First-principles data

1. rhombohedral SnPb₄SeTe₄ (R3m): GGA-PBEsol formation energy from the elements -0.39 eV per atom
2. cubic KLaHfTiO₆ (F4̄3m), at a pressure of 2 GPa: PET-OMAD-S (machine-learned potential) volume 12.6 A^3/atom
3. tetragonal TaSiGe₂ (P4̄m2): SCAN (remark: doubtful: it includes the strain energy of another functional's geometry) formation energy from the elements 0.72 eV per atom
4. Sn3MgO4 (R3m): rev-vdW-DF2 CBM effective mass 1.12 mₑ
5. tetragonal Ba₂ZrTiO₆ (P4/mmm), uniaxial strain ε = +3% along [001]: PBEsol0 theoretical Eg (direct) 4.119 eV
6. GaB2N2P (Imm2): GGA-PBEsol calculated density 2.921 g/cc, mean distance to the closest neighbouring atom 1.602 angstrom, a-axis lattice constant 2.517 angstrom, lattice parameter b 4.704 angstrom, lattice parameter c 14.44 angstrom, average first-shell bond length around the Ga site 1.917 angstrom
7. tetragonal HfTiZr₂O₈ (I4̄2m): B3LYP theoretical Eg (direct) 5.547 eV
8. Fe2SSe (P4mm): r2SCAN+rVV10 (remark: doubtful) formation energy from the elements -0.21 eV per atom
9. BiScS₃, atomically thin sheet: DFT-LDA electron affinity (EA) 4.72 eV
10. Sr2ScTaO6 (Pmm2): GGA-PBE volume 13.7 A^3/atom
11. AlAs, -1.6% biaxial strain parallel to (110): r²SCAN volume 22.4 A^3/atom [experimental value: unstrained AlAs (F-43m): volume 22.67 Å³/atom (diffraction)]
12. orthorhombic Sc₂GaN₃ (Immm), uniaxial strain ε = +1.2% along [100]: GGA-PBEsol minimum optical phonon frequency ω_min at the Γ point (imaginary modes negative) 109.8 cm^-1